| compound | symmetry | measured | theory | remark | result |
|---|---|---|---|---|---|
| CsTaS5 | P2_1, No. 4 | - | r2SCAN+rVV10 | - | E_f -0.86 eV atom⁻¹ |
| vacancy-ordered double perovskite cesium hafnium chloride | - | - | an optimally tuned hybrid (PBE-based) | - | optimally tuned short-range exact-exchange fraction 44.5 %; Wannier spread Ω of the orbital used for tuning 1.81 Å² |
| BiCrTeO6 | P-31c, No. 163 | - | r2SCAN+U | - | density 6.95 g/cm³; energy above the convex hull of competing phases -17 meV per atom |
| Li3CuCl4 | I-42m, No. 121 | - | DFT-HSE06 | - | calculated E_gap 4.67 eV |
| rhombohedral bismuth selenide | - | formation enthalpy -140.2 kJ/mol (298 K) | r2SCAN+D4 | - | E_f -0.44 eV atom⁻¹ |
| CsFeO2 | I-42d, No. 122 | - | r2SCANh | - | r²SCANh bandgap Eg 4.23 eV |
| pyrite-type tin dioxide | Pa-3, No. 205 | SnO2 (P42/mnm): band gap 3.5 eV (approximate) | DFT-PBE | - | calculated E_gap 0.59 eV |
| EuSiN2 | P2_1/c, No. 14 | - | DFT-r2SCAN | - | net magnetization 1.75 μB/atom |
| NpFe2Si2 | I4/mmm, No. 139 | - | DFT-r2SCAN | - | maximum local moment m_max 3.55 μB; magnetization 0.00 T; magnitude of the spin polarization at the Fermi level 0.0 %; energy change from FM to the most stable non-FM ordering -18 meV per magnetic atom |
| CuFe3Ti4O12 | Im-3 | - | r2SCAN+U | - | volume per atom 10.3 Å^3/atom |
| Rb2TaF6 | I4/mmm, No. 139 | - | r2SCAN+rVV10 | the magnetic order is undecided | net magnetization 0.00 μB/atom |
| Ti2ZnB2 | P-6m2, No. 187 | - | DFT-PBE | - | shear modulus μ 44 GPa; Young modulus 120 GPa |
| Ca2BC2N2(CN) | Cm | - | DFT-r2SCAN | - | net magnetization 0.00 μB/atom |
| Cs2(N3)Br | P4/mbm | - | r2SCAN+rVV10 | - | volume per atom 26.6 Å^3/atom |
| chalcopyrite zinc tin phosphide | - | formation enthalpy -86.6 kJ/mol | the RPA on formation and cohesion (on PBEsol's orbitals) | from white Sn | RPA-calculated E_form -0.27 eV atom⁻¹ |
| CaS2O3·6H2O | P-1, No. 2 | - | evGW0 | - | calculated E_gap 7.78 eV |
| beryllium telluride | P4/nmm, No. 129 | - | DFT-r2SCAN | - | net magnetization 0.00 μB/atom |
| Rb4NaYO4 | I222, No. 23 | - | DFT-r2SCAN | - | density 3.95 g/cm³; cohesive energy of the solid 3.79 eV atom⁻¹ |
| lithium metagermanate | P2_1/c, No. 14 | Li2GeO3 (Cmc21): density 3.49 g/cm³ (single crystal) | DFT-r2SCAN | - | density 3.48 g/cm³; cohesive energy of the solid 4.71 eV atom⁻¹ |
| CoMnSe2 | R3m, No. 160 | - | DFT-r2SCAN | - | maximum local moment m_max 4.18 μB; magnetization 0.00 T; energy change from FM to the most stable non-FM ordering -186 meV per magnetic atom |
| Li2La2CS2 | R-3m, No. 166 | - | DFT-PBE | - | density 4.33 g/cm³; energy above the convex hull of competing phases 69 meV per atom; cohesive energy of the solid 4.85 eV atom⁻¹ |
| CsTaN2 | I-42d, No. 122 | - | HSEsol | - | volume per atom 20.6 Å^3/atom |
| lithium zinc thiophosphate | P-42_1m, No. 113 | LiZnPS4 (I-4): band gap 3.38 eV (powder, optical gap) | DFT-HSE06 | - | calculated E_gap 3.67 eV |
| AuThNTe | P4/nmm, No. 129 | - | DFT-r2SCAN | - | net magnetization 0.00 μB/atom |